First-principles data

PrB6 (space group Pm-3m)
functional: rev-vdW-DF2
formation energy per atom: -0.49 eV per atom

AlSb
functional: LAK
unit-cell edge length a: 6.272 Å
measured: a = 6.135 Å (zinc blende)

orthorhombic Ca2Ge, based on the r2SCAN crystal structure
functional: G₀W₀@r2SCAN
calculated E_g: 0.95 eV

scheelite-type MoCaO4
functional: r2SCAN0
ε_inf: 3.43

lawrencite (FeCl2) (space group R-3m)
functional: revTPSS
remark: it relaxed far from the starting structure; in its own antiferromagnetic order
magnetic moment per atom: 0.00 μ_B/atom
measured: saturation moment per atom 1.467 μB (single crystal, in a saturating field, 4.2 K, saturation magnetisation above the metamagnetic transition)

CuH (space group P63mc)
functional: B3LYP
aggregate shear modulus: 34.6 GPa
E_iso: 91.9 GPa
isotropic transverse contraction ratio: 0.328
elastic tensor component C11: 135 GPa
elastic tensor component C12: 67.2 GPa
elastic tensor component C13: 65.3 GPa

Ga4BaSe7 (space group Pc), r2SCAN+rVV10 optimized structure
functional: HSE
calculated E_g: 2.59 eV
measured: band gap 2.73 eV

chalcopyrite SnZnP2 (space group I-42d)
functional: PBE0
aggregate shear modulus: 43.4 GPa
E_iso: 109 GPa
isotropic transverse contraction ratio: 0.255
elastic tensor component C11: 112 GPa
elastic tensor component C12: 54.0 GPa
elastic tensor component C13: 54.6 GPa

γ-CsPbI3 (space group Pnma), on the r2SCAN+rVV10 structure
functional: G0W0 and the Wannier-Mott model, for the lowest exciton, which may be dark or indirect
remark: with the binding by the Wannier–Mott model
calculated optical bandgap (E_g^opt): 2.97 eV

La2S3 (space group Pnma)
functional: PBE+D3
unit-cell edge length a: 7.515 Å
b-axis lattice constant: 4.127 Å
cell parameter along the c axis: 15.695 Å
measured: a = 7.66, b = 4.22, c = 15.95 Å (diffraction, on the paper's own axes)

Mn7SiO12 (space group I41/acd)
functional: MS2
unit-cell edge length a: 9.424 Å
cell parameter along the c axis: 18.604 Å
measured: a = 9.44, c = 18.76 Å (braunite)

CsBiGeS4 (space group P21/c)
functional: GGA-PBEsol
unit-cell edge length a: 6.553 Å
b-axis lattice constant: 6.784 Å
cell parameter along the c axis: 19.108 Å
β: 112.50 °

ThS (space group Fm-3m)
functional: BEEF-vdW, with its ensemble's spread
formation energy per atom: -1.83 eV per atom
measured: formation enthalpy -399.6 kJ/mol (298 K)

Ca2Mg5Si8O24H2 (space group C2/m)
functional: revPBE+D3
ε_inf: 2.76

Zn2CaN2 (space group P-3m1)
functional: HSEsol
volume per atom: 12.0 Å³/atom

orthorhombic VCuLiO4
functional: revPBE
remark: it relaxed far from the starting structure
formation energy per atom: -1.70 eV per atom